(011) In<sub>6</sub>Cu<sub>3</sub>TlSiTe<sub>13</sub> surface (space group P1)
functional: r²SCAN+rVV10
remark: may be polar
surface energy σ: 0.43 J/m^2

CrB<sub>4</sub> (chromium tetraboride) (space group Pnnm)
functional: DFT-r2SCAN
G: 281 GPa
Young's modulus: 632 GPa

(102) Bi<sub>2</sub>TlHg<sub>2</sub> surface (space group I4/mmm)
functional: r²SCAN+rVV10
surface energy σ: 0.42 J/m^2

BeSiSe3 (space group Cc)
functional: r²SCAN+rVV10
ρ<sub>calc</sub>: 4.25 g cm⁻³
energy above the lowest-energy combination of other phases: 82 meV/atom
energy of cohesion: 3.96 eV atom⁻¹

Zn<sub>2</sub>MgO<sub>3</sub> (space group Imm2), temperature: 300
functional: Boltzmann equation in PET-MAD, on a structure that the potential relaxed and DFT didn't
coherence fraction κ<sub>C</sub>/κ<sub>L</sub> at 300 K (MLIP, BTE): 0.40 %
proportion of heat-carrying phonon scattering due to 4-phonon interactions at 300 K (Peierls-Boltzmann equation, machine-learning force field): 7.5 %
phonon mean free path at 50% cumulative lattice thermal conductivity at 300 K (BTE, machine-learning potential): 116.3 nm
a-axis lattice thermal conductivity at 300 K (BTE, machine-learned potential): 39.82 W/mK
BTE-calculated LTC along the b axis at 300 K using a machine-learning force field (MLFF): 32.41 W/mK
lattice thermal conductivity κ<sub>L</sub> in the c direction at 300 K from the phonon BTE with a machine learning interatomic potential: 34.14 W/mK

Sn<sub>18</sub>Zn<sub>4</sub>Ba<sub>4</sub>Ge (space group I-43m), temperature: 600, bands: hse06, carriers: holes, doping: 19
functional: r²SCAN's bands fitted to HSE06's (with spin-orbit coupling)
SOC-included HSE06 gap of the input bands: 0.42 eV

Zr<sub>3</sub>Mg<sub>2</sub>N<sub>5</sub> (space group C2/m)
functional: r²SCAN+rVV10
ρ<sub>calc</sub>: 5.68 g cm⁻³
energy above the lowest-energy combination of other phases: 12 meV/atom
energy of cohesion: 6.30 eV atom⁻¹
N(E<sub>F</sub>): 0.14 per eV per atom

orthorhombic Al<sub>6</sub>Mn
functional: DFT-r2SCAN
cell volume per atom: 15.2 Å^3/atom

Sr<sub>9</sub>O<sub>7</sub> (space group P-3m1)
functional: r²SCAN+rVV10
G: 22 GPa
Young's modulus: 59 GPa

Sn<sub>2</sub>Mn<sub>3</sub>Li<sub>3</sub> (space group Cmmm), pair: Li Mn
functional: PET-OMATPES, in a cluster expansion on structures that the potential relaxed and DFT didn't
ordering energy from an MLIP-based cluster expansion: 15 meV/atom

Zn2Ga2O5 (space group Cm)
functional: DFT-r2SCAN
calculated E<sub>gap</sub>: 2.12 eV

Sb<sub>2</sub>SeS<sub>2</sub> (space group R3m)
functional: DFT-HSE06
calculated minimum direct band gap: 0.66 eV
expt.: Sb2SeS2 (alloy, Pnma): band gap = 1.42 eV (film, optical transmission)

Ca6CBi2 (space group P4/mmm), (111) surface
functional: DFT-r2SCAN
surface energy σ: 0.77 J/m^2

orthorhombic ZnGeN2 (space group Pna21)
functional: G0W0 with spin-orbit coupling
calculated E<sub>gap</sub>: 3.45 eV
expt.: band gap = 3.4 eV (beta-NaFeO2-type orthorhombic, powder, UV-vis diffuse reflectance)

SbTe5 (space group P-3m1)
functional: r²SCAN+rVV10
cell volume per atom: 31.5 Å^3/atom

In<sub>3</sub>Se<sub>4</sub> (space group R-3m)
functional: r²SCAN+rVV10
middle principal plasma frequency normalised by the highest: 1
solar absorptivity of a planar surface: 62 %
visible light transmittance of a film 10 nm thick: 60 %
quasi-static Q<sub>LSPR</sub> (−ε<sub>1</sub>/ε<sub>2</sub>) at 633 nm: 0.00
reflectance (633 nm): 25 %
absolute reflectance anisotropy between polarizations at 633 nm: 5 points

Bi8SiF6 (space group P1)
functional: DFT-r2SCAN
cell volume per atom: 25.5 Å^3/atom

VSc<sub>2</sub>B<sub>4</sub>N (space group R-3m), spin-orbit: if heavy
functional: phonons alone in r²SCAN, at 300 K
electron-phonon resistivity ρ<sub>e</sub>-ph at T = 300 K: 14.05 uOhm cm
electron mean free path λ at 300 K (r2SCAN, with any SOC correction): 13.6 nm

Zr<sub>3</sub>Y<sub>4</sub>O<sub>12</sub> (space group P-1)
functional: DFT-r2SCAN
cell volume per atom: 13.3 Å^3/atom

La<sub>2</sub>GeS (space group I4<sub>1</sub>/amd), temperature: 300, bands: hse06, doping: 20
functional: Boltzmann transport with scattering in proportion to the density of states (r²SCAN's bands fitted to HSE06's, with spin-orbit coupling)
Seebeck coefficient α with DOS-proportional scattering at an n-type carrier density of 10²⁰ cm⁻³ and 300 K: -1 μV/K
Seebeck coefficient α at 300 K for 10²⁰ cm⁻³ hole doping with relaxation time τ ∝ 1/DOS: -18 μV/K

ZrIr (space group Cmcm)
functional: G₀W₀@r²SCAN
hot-electron lifetime at 2 eV (G0W0): 9.8 fs
inelastic mean free path of electrons at 2 eV from one-shot GW: 2.9 nm
inelastic mean free path of electrons at 5 eV from one-shot GW: 0.7 nm
hot-hole lifetime at 2 eV (G0W0): 10.0 fs
G0W0 hole inelastic mean free path at 2 eV: 3.1 nm

Sn<sub>2</sub>Se<sub>3</sub> (tin sesquiselenide) (space group Pnma), temperature: 600, bands: hse06, carriers: electrons, doping: 19
functional: r²SCAN's bands fitted to HSE06's (with spin-orbit coupling)
SOC-included HSE06 gap of the input bands: 0.64 eV

Be<sub>6</sub>GeO<sub>8</sub> (space group I-42m), temperature: 300
functional: DFT-r2SCAN
κ<sub>L</sub>,c(300 K) from DFT (r2SCAN) + phonon BTE: 55.34 W/mK
κ<sub>L</sub>(isotopically pure)/κ<sub>L</sub>(natural) − 1 (r2SCAN, 300 K): 5.5 %

CuBe2CoO4 (space group R-3m)
functional: r²SCAN+U
E<sub>form</sub>: -2.04 eV atom⁻¹